DFT results

Compound & Symmetry & System & measured & Method & Atomic volume [A^3/atom] \\
\hline
trigonal CoIr2Si6 & P-3m1 & - & - & SevenNet-l3i5 (machine-learned potential) & 14.6 \\
NbTi3Si2Ge2 & Pmmm & - & - & DFT (r2SCAN) & 15.6 \\
MgCuO2 & Pmn21 & - & - & MACE-MPA-0 (machine-learned potential) & 12.0 \\
orthorhombic ScHS2 & Cmc21 & +1.5% equibiaxial strain in (010) & - & PET-OMat-S+D3(BJ) (machine-learned potential) & 19.2 \\
3C-Ag & - & - & volume 16.87 Å³/atom (diffraction) & GFN1-xTB (tight binding) & 18.9 \\
Bi2Sb2S3Te3 & Cm & -2% biaxial strain in the (010) plane & - & MACE-MPA-0+D3(BJ) (machine-learned potential) & 28.2 \\
orthorhombic Li2BiNbO6 & Amm2 & under uniaxial strain of +1.5% in the [010] direction & - & DFT-PBEsol & 15.3 \\
tetragonal Na2HfVO4 & P4/mmm & - & - & PET-OMat-S (machine-learned potential) & 10.9 \\
trigonal CoCuIn & P3m1 & +0.5% equibiaxial strain in (0001) & - & MACE-MPA-0 (machine-learned potential) & 14.5 \\
tetragonal Sr2ZrRuO6 & I4/m & - & - & DFT-PBEsol & 12.8 \\
monoclinic ordered Si2.5Ge0.5N4 & Pm & +1% equibiaxial strain in (001) & - & GFN1-xTB (tight binding) & 11.7 \\
hexagonal NiPd & P-6m2 & - & - & EAM (force field) & 13.3 \\